Calculated properties

Within hybrid DFT (HSE06), rock-salt CaS (Fm-3m) is found to have a calculated bandgap of 3.4 eV. In experiments on it, the band gap is 4.5 eV. PtNiK4C4 (P-3m1, No. 164) was studied in hybrid DFT (HSE06), where its calculated bandgap equals 1.3 eV. Within DD-RSH-CAM with spin-orbit coupling, LiCuAl2S4 (P21) is found to have a calculated bandgap of 4.9 eV. Within DFT (r2SCAN), ScZr2N4 (I-42d) is found to have a calculated bandgap of 0.0 eV.